DFT (PBEsol) gives an Ag-for-Co substitution in cobalt boride (Co2B) (#140) (1 of 16 replaced) a substitution energy of 2.36 eV.
r2SCAN meta-GGA predicts that a (11-20) slab of intermetallic Co3PtCu3 (#160) (3.8 Å thick film) has a net moment of 0.90 μB/atom.
vdW-DF-cx gives the neutral Sb vacancy (site 4 of 6) in AsGa4In3Sb6 (#8) (42-site supercell) a theoretical gap between filled and empty levels of 0.000 eV.
r2SCAN meta-GGA gives the neutral Co vacancy in intermetallic YCoIn5 (#123) (28-site supercell) a mean outward shift of the defect site's first shell of neighbours of -0.020 Å and a largest shift of a host atom of 0.024 Å.
r²SCAN+D3(BJ) predicts that Rh substituting for Hf in HfS3 (P21/m) (1 in 8) has a substitution energy of 5.73 eV.
r2SCAN meta-GGA gives a Fe-for-As substitution in Ag3AsO4 (#218) (1 of 4 replaced) a density of states within about 0.4 eV of the Fermi level of 0.167 states/eV per atom, a spin polarisation near the Fermi level of 71.80 %, a net spin moment of the cell of 2.985 μB and a largest spin moment on one atom of 2.474 μB.
DFT (PBEsol) gives Sr2AgCuAs2 (Amm2) a volume of 23.1 Å³/atom.
HSE06 hybrid DFT predicts that a (010) slab of double perovskite Ca2FeO6Os (11.0 Å thick film) (remark: doubtful) has a theoretical band gap of 1.66 eV. When bulk Ca2FeO6Os (P21/c) is measured, the band gap is 1.2 eV.
r²SCAN+D4 gives a (001) slab of intermetallic Ag4Cu3 (#12) (15.1 Å thick film) a density of states within about 0.2 eV of the Fermi level of 0.297 states/eV per atom.
r²SCAN+D3(BJ) gives At6C3In2Lu4 (#12) an energy of formation of -0.69 eV/atom.
DFT (PBEsol) predicts that a (11-20) slab of intermetallic Au2In2SnBi (#160) (6.9 Å thick film) has a work function of 4.28 eV.
DFT (PBEsol) gives B2PbS6Sr (#2) (remark: doubtful) a hole mass (harmonic mean over directions) of 0.599 m_e.
MACE-MPA-0 (machine-learned potential) predicts that the neutral Sb vacancy (next to 4 Ga) in indium gallium antimonide (InGa3Sb4) (#25) (vs. pure elements, 32 atoms/cell) (remark: doubtful) has a defect formation energy of 2.50 eV.
DFT (PBEsol) gives a (010) slab of CuGeP3Si (thickness ≈ 8 Å, indices referred to the ordered cell, Sb substituted for the outermost P) a mean distance to the nearest neighbour of 2.268 Å, a height between the outermost atoms of 7.420 Å and a distance from a replaced site to the nearest atom of the rest of the film of 2.497 Å.
DFT (PBEsol) predicts that the (110) surface of Zr3GeO (Cmcm) (6.7 Å film) has a surface energy of 1.99 J/m2.
r2SCAN meta-GGA gives a Sn-for-Ti substitution (site 2 of 3) in titanium tantalum gallium nitride (Ti3TaGa2N2) (#156) (1 of 12 replaced) a substitution energy of 4.62 eV.
DFT-LDA gives a nanosheet of gallium aluminum selenide (GaAlSe3) (#36) (3 layers thick) an ionization energy of 6.17 eV.
r2SCAN meta-GGA predicts that a neutral Au antisite on the vanadium site in intermetallic VAu6Ag (#123) (vs. pure elements, 32 atoms/cell) has a defect formation energy of 0.08 eV.
r2SCAN meta-GGA predicts that a neutral Ag antisite on the As site in strontium calcium silver arsenide (SrCaAg2As2) (#164) (24-site supercell) has a mean outward shift of the defect site's first shell of neighbours of 0.058 Å and a largest shift of a host atom of 0.128 Å.
DFT-LDA gives the neutral Te vacancy (next to 4 Sc) in cesium scandium copper telluride (CsSc3Cu2Te6) (#12) (vs. pure elements, 36 atoms/cell) (remark: doubtful: it includes the strain energy of another functional's geometry) a defect formation energy of 3.74 eV.
MACE-MPA-0 (machine-learned potential) predicts that intermetallic Ca2AgIn (#225) has a bulk modulus of 31 GPa.
HSE06 hybrid DFT predicts that a (111) slab of rubidium zirconium bromide (Rb2ZrBr6) (#225) (18.4 Å thick film) has an ionization energy of 7.13 eV.
N12 predicts that a K-for-Ba substitution (site 2 of 4) in intermetallic Ba7Al13 (#164) (1 of 14 replaced) (remark: doubtful: it includes the strain energy of another functional's geometry) has a substitution energy of 1.60 eV.
r²SCAN+D3(BJ) gives aluminum selenide (Al2Se3) (#156) a theoretical widest gap near the Fermi level of 1.810 eV and a theoretical gap between filled and empty levels of 1.810 eV. When Al2Se3 (defect wurtzite, P63mc) is measured, the band gap is 3.1 eV (300 K).